Calculated properties

PET-OMAD-S+D3(BJ) (machine-learned potential) gives C12H24As2Te2 [P-1] a frequency of the lowest Γ-point optical mode (negative values denote imaginary frequencies) of 19.71 cm-1. HLE16 gives Hg3Mg3Se5Te [P3m1] a reciprocal of the direction-averaged inverse hole effective mass of 0.302 m₀. LAK gives A15 trivanadium silicide [Pm-3n] a density of states N(E) averaged over approximately EF ± 0.2 eV of 1.372 states/eV per atom. HSE06 hybrid DFT predicts that Ba4Ga6O12S [I-43m] has a theoretical minimum direct energy gap of 3.487 eV and an optical transition energy (median) of 10.12 eV. MS0 gives As2Br3Fe2N3 [P1] a largest local magnetic moment (spin contribution) of 3.490 μ_B. r2SCAN meta-GGA predicts that Ga4O8Ti [C2/m] has a theoretical energy band gap of 3.0 eV. Measurements on LaVO4 (P21/c) find a volume of 13.90 Å³/atom (293 K, diffraction). DFT (PBEsol) gives lanthanum vanadate [I4_1/a] a cell volume per atom of 13 Å^3/atom. HSE06 hybrid DFT gives Ni2CuPb [Fm-3m] a theoretical energy band gap of 0.0 eV.